Simulation summary

GGA-PBE run on LiBO2 in P21/c finished: formation energy from the elements = -2.39 eV per atom; vs experiment: formation enthalpy = -1032.2 kJ/mol (298.15 K)
r2SCANh run on CsCl-type ScPt finished: a = 3.281 Å; vs experiment: a = 3.268 Å (CsCl type)
GGA-PBEsol run on rock-salt CsF in Fm3̄m finished: B_0 = 26 GPa; vs experiment: bulk modulus = 23.89 GPa (NaCl structure, 298 K, from single-crystal elastic constants)
HSE06+D3 run on lawrencite (FeCl₂) (remark: D3 may have made this false) finished: volume per atom = 21.0 Å³/atom; vs experiment: volume = 21.91 Å³/atom (diffraction)
PBE0 run on spinel CdFe2O4 in Fd-3m finished: formation energy from the elements = -1.56 eV per atom; vs experiment: formation enthalpy = -1069.8 kJ/mol, or -1.584 eV/atom
r2SCAN+D4 run on yellow-phase CsSnI3 in Pnma finished: volume per atom = 44.5 Å³/atom; vs experiment: volume = 43.59 Å³/atom (300 K, diffraction)
r2SCAN-L run on Heusler Pd₂HfGa finished: magnetization M = 0.00 Bohr magnetons per atom
r2SCAN+D3 run on calcite-type FeBO₃ (remark: D3 may have made this false; the highest of several in any direction; with HSE06's ε∞) finished: ω_LO(Γ) = 1384 cm^-1
vdW-DF2 run on tetragonal Ca₁₂Al₁₄O₃₃ in I4̄ finished: volume per atom = 15.3 Å³/atom
evGW0 run on 2H-WSe2 in P63/mmc, on the r2SCAN+rVV10 structure finished: computed energy gap = 1.50 eV; vs experiment: band gap = 1.3 eV (2H, time-resolved ARPES)
r²SCAN run on monoclinic Pt₅Se₄ in P2₁/c finished: formation energy from the elements = -0.38 eV per atom; vs experiment: formation enthalpy = -242.7 kJ/mol (monoclinic, 298 K)
BLYP run on orthorhombic BaTm₂ZnO₅ in Pnma finished: volume per atom = 14.2 Å³/atom; vs experiment: volume = 13.57 Å³/atom (diffraction)